Co8Nb3Ti in #156; r2SCAN (remark: doubtful); net magnetic moment: 0.77 μB per atom
AlNi6Ti in #25; MGGAC; reflectance at 589 nm: 60.00 %; refractive index at 589 nm: 3.410; extinction coefficient at 589 nm: 3.827; refractive index at 193 nm: 1.300; extinction coefficient at 193 nm: 1.924
VAg3F7 in #8, on the lattice of Ag3MnF7; PBEsol+DMFT; largest lasting moment of a d shell in the paramagnet: 1.952 μB; largest instantaneous moment of a d shell: 2.146 μB
C3H12InN in #160; rVV10 (remark: doubtful); volume: 10.3 Å³ per atom
Ca2Ni2O5 in P4/mmm, +3.6% biaxial strain in the (110) plane, other dimensions held; SG4; density of states within about 0.2 eV of the Fermi level: 0.631 states/eV per atom; energy relative to the unstrained cell: 26.64 meV/atom; mean in-plane stress, positive in tension: 10.35 GPa
PdBaS2 in #63, -1% biaxial strain in the (001) plane; optB88-vdW (remark: doubtful: the gap is so narrow that the bands may be inverted); hole mass (harmonic mean over directions): 1.187 m_e
MnSn2Te4 in #12, spins up-up-down; SOGGA; density of states within about 0.4 eV of the Fermi level: 0.458 states/eV per atom; spin polarisation near the Fermi level: 2.97 %; largest spin moment on one atom: 3.506 μB; energy relative to the parallel start: -13.58 meV per Mn atom
HfLu2SrO6 in #148, on the lattice of SrLa2HfO6; LAK; mean electron effective mass: 0.44 electron masses
Ni4PdPtFe2 in #123; EAM (force field); lowest optical phonon at the zone centre (negative if imaginary): 102.6 cm⁻¹
cesium fluorosilicate (Cs2SiF6) in #225; PBEsol; mean electron effective mass: 0.50 electron masses
gallium(II) sulfide (GaS) in #58, started as Pnnm; HSE06; calculated band gap: 3.04 eV [measured: GaS (β): band gap = 2.5 eV (indirect)]
Mn2SeTe in Pmmn; SevenNet-l3i5 (machine-learned potential) (remark: not the ground state); bulk modulus: 44 GPa
IrRuY in #74; PET-OMat-S (machine-learned potential); formation energy: -0.57 eV per atom
RhMn4La2B4 in #69; mBEEF; net magnetic moment: 0.65 μB per atom
Heusler TiCo2Al in Fm-3m; MACE-MPA-0 (machine-learned potential); formation energy: -0.62 eV per atom [measured: formation enthalpy = -220 kJ/mol (powder, 298 K, high-temperature direct synthesis calorimetry)]
C3H6N8 in #2, at 2 GPa; HSE06+D3(BJ); volume: 7.9 Å³ per atom [measured: C3H6N8 (P-1) at ambient pressure: volume = 8.57 Å³/atom (150 K, diffraction)]